First-principles data

TaNbN2 (P-6m2), Hf substituting for Ta, 1 in 8
functional: DFT-PBE
unit-cell parameter a: 2.963 Å
c-axis length: 11.57 Å
mean dopant–neighbour distance over the 6 closest atoms: 2.269 Å
atomic volume change ΔΩ/Ω$_0$: 0.522 %

La$_3$Pd$_3$As$_4$ (I$\bar{4}$3d), substitutional Zn impurity at the Pd site (Zn$_{Pd}$), 16.7% Zn
functional: DFT-r2SCAN
unit-cell parameter a: 9.643 Å
mean dopant–neighbour distance over the 8 closest atoms: 2.806 Å
atomic volume change ΔΩ/Ω$_0$: 0.129 %

defect chalcopyrite MnGa$_2$S$_4$
functional: DFT-PBEsol
unit-cell parameter a: 5.363 Å
c-axis length: 10.32 Å
experiment: a = 5.46 Å (single crystal, X-ray diffraction)

zinc blende SiGe
functional: DFT-PBEsol
unit-cell parameter a: 5.540 Å
density: 3.934 g/cc
average nearest-neighbor distance ⟨d$_{NN}$⟩: 2.399 Å
average nearest-neighbor distance around Si (CN = 4): 2.399 Å

LiO$_4$I (I4$_1$/a)
functional: PBE+D3(BJ)
unit-cell parameter a: 4.875 Å
c-axis length: 12.47 Å
density: 4.435 g/cc
average nearest-neighbor distance ⟨d$_{NN}$⟩: 1.855 Å
average interlayer spacing: 3.117 Å

TiSnSe (P3m1), P substituting for Se, 1 in 9
functional: DFT-PBEsol
unit-cell parameter a: 3.339 Å
c-axis length: 6.248 Å
mean dopant–neighbour distance over the 3 closest atoms: 2.426 Å
atomic volume change ΔΩ/Ω$_0$: -1.062 %

SrCuP (P63/mmc)
functional: DFT-PBEsol
unit-cell parameter a: 4.058 Å
c-axis length: 8.431 Å
experiment: a = 4.146, c = 8.376 Å (X-ray diffraction)

CuBiOTe (P4/nmm)
functional: DFT-PBE
unit-cell parameter a: 4.062 Å
c-axis length: 9.728 Å
experiment: a = 4.04, c = 9.52 Å (powder)

TiVC$_2$ (P4/mmm), substitutional Sc impurity at the Ti site (Sc$_{Ti}$), 1 in 8
functional: DFT-PBEsol
unit-cell parameter a: 2.987 Å
c-axis length: 4.204 Å
mean dopant–neighbour distance over the 6 closest atoms: 2.154 Å
atomic volume change ΔΩ/Ω$_0$: 1.163 %

B$_2$AlP$_2$Sb (P3m1)
functional: DFT-PBE
unit-cell parameter a: 3.611 Å
c-axis length: 9.025 Å

In2AlGaO6 (R3)
functional: DFT-PBE
unit-cell parameter a: 5.265 Å
c-axis length: 13.80 Å

CaNiH$_3$ (Pm$\bar{3}$m), substitutional Mg impurity at the Ca site (Mg$_{Ca}$), 1 in 8
functional: DFT-PBEsol
unit-cell parameter a: 3.460 Å
mean dopant–neighbour distance over the 12 closest atoms: 2.461 Å
atomic volume change ΔΩ/Ω$_0$: -1.881 %

layered Li$_2$MnO$_3$ (C2/m), substitutional N impurity at the O site (N$_{O}$) (site 2 of 2), 1 in 18
functional: DFT-r2SCAN
unit-cell parameter a: 4.909 Å
lattice parameter b: 8.514 Å
c-axis length: 5.003 Å
mean dopant–neighbour distance over the 6 closest atoms: 2.069 Å
atomic volume change ΔΩ/Ω$_0$: 0.516 %

TiCl$_4$ (P2/c)
functional: PBE+D3(BJ)
unit-cell parameter a: 6.110 Å
lattice parameter b: 7.215 Å
c-axis length: 5.912 Å
density: 2.540 g/cc
average nearest-neighbor distance ⟨d$_{NN}$⟩: 2.256 Å
β angle of the conventional unit cell: 107.9 degrees
experiment: TiCl4 (phase not stated): density 2.06 g/cm³ (194 K)

Bi$_3$SbTe$_6$ (Pm)
functional: PBE+D3(BJ)
unit-cell parameter a: 7.551 Å
lattice parameter b: 4.355 Å
c-axis length: 10.38 Å
density: 7.590 g/cc
average nearest-neighbor distance ⟨d$_{NN}$⟩: 3.066 Å
β angle of the conventional unit cell: 104.0 degrees

SnSiO$_4$ (Cmmm), substitutional F impurity at the O site (F$_{O}$) (4-fold site), 1 in 16
functional: DFT-PBEsol
unit-cell parameter a: 6.154 Å
lattice parameter b: 6.639 Å
c-axis length: 3.108 Å
mean dopant–neighbour distance over the 4 closest atoms: 2.201 Å
atomic volume change ΔΩ/Ω$_0$: 6.232 %

WSiC$_2$ (R3m), substitutional In impurity at the Si site (In$_{Si}$), 1 in 7
functional: DFT-PBEsol
unit-cell parameter a: 3.142 Å
c-axis length: 16.69 Å
mean dopant–neighbour distance over the 4 closest atoms: 2.195 Å
atomic volume change ΔΩ/Ω$_0$: 3.071 %

CuZr2Sb3 (P-4m2), Si substituting for Sb (5-fold site), 8.33% Si
functional: DFT-PBEsol
unit-cell parameter a: 3.855 Å
c-axis length: 8.555 Å
mean dopant–neighbour distance over the 5 closest atoms: 2.853 Å
atomic volume change ΔΩ/Ω$_0$: -1.175 %

Ta$_2$O$_5$ (Pbam), substitutional Nb impurity at the Ta site (Nb$_{Ta}$), 1 in 8
functional: DFT-PBEsol
unit-cell parameter a: 5.680 Å
lattice parameter b: 12.01 Å
c-axis length: 3.562 Å
mean dopant–neighbour distance over the 5 closest atoms: 1.916 Å
atomic volume change ΔΩ/Ω$_0$: -0.148 %

WSnSe$_4$ (P$\bar{6}$m2), substitutional Sb impurity at the Se site (Sb$_{Se}$) (next to 3 W), 25% Sb
functional: rev-vdW-DF2
unit-cell parameter a: 3.667 Å
c-axis length: 12.08 Å
mean dopant–neighbour distance over the 3 closest atoms: 2.771 Å

Cd$_4$Se$_3$S (P$\bar{4}$3m), substitutional As impurity at the S site (As$_{S}$), 1 in 4
functional: DFT-PBE
unit-cell parameter a: 6.150 Å
mean dopant–neighbour distance over the 4 closest atoms: 2.621 Å
atomic volume change ΔΩ/Ω$_0$: 0.718 %

InAlSeTe (P3m1), Sb substituting for Se (next to 3 Al), 25% Sb
functional: rev-vdW-DF2
unit-cell parameter a: 4.104 Å
c-axis length: 16.98 Å
mean dopant–neighbour distance over the 3 closest atoms: 2.659 Å
atomic volume change ΔΩ/Ω$_0$: 1.511 %

Co$_2$PtPd (Pmmm)
functional: DFT-PBE
unit-cell parameter a: 2.678 Å
lattice parameter b: 3.732 Å
c-axis length: 5.364 Å
density: 12.99 g/cc
average nearest-neighbor distance ⟨d$_{NN}$⟩: 2.650 Å
smallest interatomic separation: 2.641 Å

InAlS$_3$ (R32)
functional: DFT-PBE
unit-cell parameter a: 6.385 Å
c-axis length: 17.10 Å

rock salt InN (Fm$\bar{3}$m), substitutional Pb impurity at the In site (Pb$_{In}$), 1 in 16
functional: DFT-PBEsol
unit-cell parameter a: 4.668 Å
mean dopant–neighbour distance over the 6 closest atoms: 2.399 Å
atomic volume change ΔΩ/Ω$_0$: 1.800 %

CdHg$_5$Te$_6$ (P31m)
functional: DFT-PBEsol
unit-cell parameter a: 7.964 Å
c-axis length: 7.555 Å

orthorhombic perovskite BaTiO$_3$, substitutional Zr impurity at the Ti site (Zr$_{Ti}$), under +0.5% of biaxial strain in the (001) plane, 1 in 6
functional: DFT-PBE
unit-cell parameter a: 4.002 Å
lattice parameter b: 5.837 Å
c-axis length: 5.883 Å
mean dopant–neighbour distance over the 4 closest atoms: 2.065 Å
atomic volume change ΔΩ/Ω$_0$: 0.647 %

PbSiS₃ (No. 161)
functional: DFT-PBEsol
unit-cell parameter a: 6.599 Å
c-axis length: 21.23 Å

TaS$_2$ (R$\bar{3}$m)
functional: PBE+D3(BJ)
unit-cell parameter a: 3.328 Å
c-axis length: 35.20 Å
density: 7.233 g/cc
average nearest-neighbor distance ⟨d$_{NN}$⟩: 2.466 Å
average interlayer spacing: 5.866 Å
experiment: a = 3.32 Å (γ, C19 type, X-ray diffraction); TaS2 (hexagonal, P63/mmc): density 6.86 g/cm³

SnGeSi (P3m1), substitutional Al impurity at the Sn site (Al$_{Sn}$) (next to 4 Ge), 1 in 8
functional: DFT-r2SCAN
unit-cell parameter a: 4.119 Å
c-axis length: 10.28 Å
mean dopant–neighbour distance over the 4 closest atoms: 2.458 Å
atomic volume change ΔΩ/Ω$_0$: -1.948 %

α-NaAlO$_2$, substitutional Cd impurity at the Al site (Cd$_{Al}$), under +1.2% of biaxial strain in the (0001) plane (on the ordered crystal's own axes), 1 in 7
functional: DFT-PBE
unit-cell parameter a: 2.935 Å
c-axis length: 16.29 Å
mean dopant–neighbour distance over the 6 closest atoms: 2.189 Å
atomic volume change ΔΩ/Ω$_0$: 1.327 %

tetragonal SnO, substitutional Sb impurity at the Sn site (Sb$_{Sn}$), 1 in 16
functional: r2SCAN+D3(BJ)
unit-cell parameter a: 3.789 Å
c-axis length: 4.683 Å
mean dopant–neighbour distance over the 4 closest atoms: 2.103 Å
atomic volume change ΔΩ/Ω$_0$: -2.263 %